Calculated properties

cristobalite-type BPO4 in I-4, +3% biaxial strain in the (100) plane, other dimensions held by HSE06@PBE → computed electronic band gap 9.16 eV
rock-salt TaC in Fm-3m, at 8 GPa by DFT-PBEsol → volume per atom 10.7 Å³ per atom [measured: TaC (Fm-3m) at ambient pressure: volume = 11.04 Å³/atom (diffraction)]
Al2GaP2As in I-4m2 by HSE06@PBE → computed electronic band gap 2.19 eV
BeZnS2 in P3m1, -3% biaxial strain in the (0001) plane by DFT-PBEsol → a 3.486 Å, c 6.042 Å, volumetric mass density 3.617 g/cm^3, mean nearest-neighbour distance 2.132 Å, shortest Zn–neighbor distance in the first coordination shell 2.247 Å, longest Zn–X distance (X = first-shell neighbor) 2.286 Å
RuO2 in #136, at 6 GPa by DFT-PBEsol → a 4.428 Å, c 3.081 Å, volumetric mass density 7.315 g/cm^3, mean nearest-neighbour distance 1.917 Å, shortest O–neighbor distance in the first coordination shell 1.917 Å, longest O–X distance (X = first-shell neighbor) 1.961 Å [measured: RuO2 (tetragonal, P42/mnm) at ambient pressure: a = 4.491, c = 3.106 Å, density = 6.97 g/cm³ (relative density)]
TlSbTe2 in #166 by DFT-PBEsol → volumetric mass density 7.453 g/cm^3, mean nearest-neighbour distance 3.133 Å, a 4.418 Å, c 22.98 Å, ⟨d⟩ from the Tl site to its 6 NNs 3.316 Å [measured: density = 7.26 g/cm³, a = 4.425, c = 23.303 Å (diffraction)]
MgMoN2 in P63/mmc, +2% biaxial strain in the (0001) plane by GW (G0W0 from PBE) → computed smallest valence-to-conduction band gap at the same k-point 2.014 eV
TiTaW2 in P4/mmm by PET-OMat-S (machine-learned potential) → lowest q = 0 optical phonon frequency ν_opt (minus sign if imaginary) 102.5 cm^-1